| Compound | Space group | Theory | Remark | ε$_{s}$ | experiment |
|---|---|---|---|---|---|
| Li$_{3}$PSe$_{3}$S | Cm | LDA | - | 7.9 | - |
| SiGe5C6 | P31m | PBEsol | doubtful | 11.3 | - |
| K$_{2}$AlBZrO$_{6}$ | R3m | PBE | - | 12.2 | - |
| TiGeO$_{4}$ | Cmmm | r²SCAN | doubtful: two programs disagree under PBEsol | 55.5 | - |
| orthorhombic ordered Cs0.5K0.5Ba2AsBr2 | Imm2 | PBE | doubtful | 13.3 | - |
| AlGa$_{5}$P$_{3}$As$_{3}$ | Cm | PBEsol | doubtful | 13.4 | - |
| BaTe$_{2}$O$_{6}$ | Cmcm | PBEsol | - | 34.3 | static permittivity 21 (ceramic, microwave frequency) |
| Li$_{3}$AlGa$_{2}$O$_{6}$ | C2/m | PBEsol | - | 37.0 | - |
| Sc$_{2}$GaIn$_{3}$N$_{6}$ | C2/m | PBEsol | - | 50.9 | - |
| NaLiMg2V2O8 | Amm2 | PBE | - | 12.2 | - |
| MgCdZn2Te4 | Cm | PBEsol | doubtful | 10.6 | - |
| Lu$_{2}$SO$_{2}$ | Ima2 | PBEsol | - | 15.7 | - |
| ordered Na$_{0.5}$Li$_{0.5}$NbO$_{3}$ | R3 | r²SCAN | - | 33.8 | - |
| Na$_{4}$TlCl$_{4}$Br | R-3m | PBEsol | - | 8.2 | - |
| B1 lithium chloride | - | PBEsol | - | 11.3 | static permittivity 12 (NaCl type, infrared reflectivity oscillator fit) |
| Ca$_{2}$ZnN$_{2}$ | I4/mmm | PBEsol | doubtful | 15.5 | - |
| ScF$_{3}$ (scandium fluoride) | Pm-3m | PBE | - | 8.7 | - |
| ordered Sc$_{0.5}$Al$_{0.5}$N | R-3m | PBE | - | 33.7 | - |
| PbSb$_{2}$O$_{6}$ (lead metaantimonate) | P-31m | PBEsol | - | 16.2 | - |
| Al7InP6As2 | C2 | PBE | - | 11.1 | - |
| MgSnO3 | C2/m | PBE | - | 12.9 | MgSnO3 (phase not stated): static permittivity 33 (ceramic, 293 K, at 1 MHz) |
| ScInO$_{3}$ | R3c | r²SCAN | - | 15.5 | - |
| chalcopyrite CaGeN$_{2}$ | - | PBEsol | - | 15.4 | - |
| YF3 | Pm-3m | PBEsol | - | 6.3 | YF3 (Pnma): static permittivity 8.573 (along a, 295 K, polarized infrared reflectance) |
| ordered Zr$_{0.5}$Ti$_{0.5}$O$_{2}$ | P2/c | PBE | - | 29.6 | Zr0.5Ti0.5O2 (alloy, Pbcn): static permittivity 46 (293 K, capacitance bridge at 1 kHz) |
| ordered Al$_{0.75}$Ga$_{0.25}$P$_{0.75}$As$_{0.25}$ | Cm | r²SCAN | - | 10.2 | - |
| Sc$_{2}$BiAlO$_{6}$ | R-3 | PBE | - | 25.7 | - |
| rock-salt cesium fluoride | - | PBEsol | - | 10.0 | static permittivity 8.08 (NaCl structure, 300 K, 500 Hz to 20 MHz) |
| zinc-blende aluminum arsenide | F-43m | PBEsol+D3(BJ) | doubtful | 11.3 | static permittivity 10.1 (zincblende, 298 K) |
| MgO (magnesium oxide) | Fm-3m | PBE | doubtful | 10.7 | static permittivity 9.8 (at 10 GHz) |
| Ga$_{2}$AlN$_{3}$ | I-4m2 | r²SCAN | - | 9.2 | - |
| Ba$_{2}$AlTaO$_{6}$ (barium aluminum tantalate) | Fm-3m | PBEsol | - | 22.8 | - |